DFT results

[r2SCAN] LaMn2CAs (Cmcm): largest atomic moment = 3.04 μB, magnetisation = 0.00 T, size of the spin polarisation at Fermi level = 0.0 %, lead of parallel spins over the best other order = -370 meV per magnetic atom
[r²SCAN+rVV10] W6TlBr9Cl4 (#44): formation energy = -0.7 eV/atom
[r2SCAN] wolframite WNiO4: volume = 11 Å³/atom [experimental value: volume 10.65 Å³/atom (diffraction)]
[optB86b-vdW] Th2N2Te (#139): calculated least direct gap = 1.58 eV
[r2SCAN] Cu2YAs2 (#62): formation energy = -0.7 eV/atom
[r2SCAN] V5O6 (C2/m): volume = 10 Å³/atom
[r²SCAN+rVV10] Li2MnBr6 (R-3): volume = 24 Å³/atom
[r²SCAN+rVV10] LuLaSeS2 (#36): density = 6.24 g/cm³, energy above competing phases = -10 meV/atom, cohesive energy = 5.94 eV/atom